Q: What does r2SCAN meta-GGA give for hexagonal KRh2Sn (space group P6_3/mmc)?
A: The volume per atom is 27 A^3/atom.

Q: What does r2SCAN+U give for triclinic AgCoPO4 (space group P-1)?
A: The volume per atom is 12 A^3/atom.
In the lab, it shows a volume of 11.54 Å³/atom (diffraction).